Calculated properties

1. BaHg3Te (P4/nmm): r2SCAN meta-GGA theoretical band gap 0.00 eV
2. Rb3AuSiF6 (P4/mbm): r2SCAN meta-GGA theoretical band gap 3.88 eV
3. orthorhombic CuLa2KTeS3 (#63): r2SCAN meta-GGA theoretical band gap 0.84 eV
4. tetragonal SnAlNaSe4 (#82): r2SCAN+rVV10 theoretical band gap 2.60 eV
5. Ge3Te2Br2 (R-3m): r2SCAN+rVV10 theoretical band gap 0.94 eV
6. KNa2BP2 (I4/mmm): r2SCANh theoretical band gap 2.63 eV
7. orthorhombic Ni3Rb2S4 (#69): HSE06 hybrid DFT theoretical band gap 2.27 eV
8. cubic Ru2LuSb (#225): r2SCAN meta-GGA theoretical band gap 0.00 eV
9. thiospinel CuIr2S4 (Fd-3m): r2SCAN meta-GGA theoretical band gap 0.00 eV; vs experiment: CuIr2S4 (triclinic charge-ordered low-temperature phase, P-1): band gap = 0.15 eV (single crystal, infrared reflectance)
10. pyrochlore Mn2Tl2O7: HSE06 hybrid DFT theoretical band gap 1.25 eV; vs experiment: optical gap = 1.6 eV (polycrystal, 295 K, interband onset of optical conductivity)
11. orthorhombic CrVH3 (#67): r2SCAN meta-GGA theoretical band gap 0.00 eV
12. trigonal GaSeI (#156): HSE06 hybrid DFT theoretical band gap 0.87 eV
13. NdTaO4 (P2/c): HSE06 hybrid DFT (remark: 4f levels left out) theoretical band gap 5.59 eV
14. orthorhombic GeS: HSE06 hybrid DFT theoretical band gap 1.69 eV; vs experiment: band gap = 1.6 eV
15. trigonal Zr3AsSe3 (#156): r2SCAN meta-GGA theoretical band gap 0.00 eV
16. monoclinic InBi2S4Cl (#12): r2SCAN+rVV10 theoretical band gap 1.99 eV
17. tetragonal NbBaKO4 (#129), start: r²SCAN: GW (G0W0 from r2SCAN) theoretical band gap 3.39 eV
18. cubic Rb3TeF (#221): r2SCAN meta-GGA theoretical band gap 2.79 eV
19. monoclinic SnF2 (#15): r2SCAN meta-GGA theoretical band gap 3.53 eV
20. orthorhombic HCN (Imm2): HSE06 hybrid DFT theoretical band gap 8.18 eV
21. triclinic WSCl4 (#2): HSE06 hybrid DFT theoretical band gap 2.75 eV
22. orthorhombic Pb17Hg24Se11 (#38): r2SCAN meta-GGA theoretical band gap 0.00 eV
23. tetragonal AuCuRb2Cl6 (#139): HSE06 hybrid DFT theoretical band gap 0.62 eV
24. tetragonal CaBa2F6 (#139): HSE06 hybrid DFT theoretical band gap 8.46 eV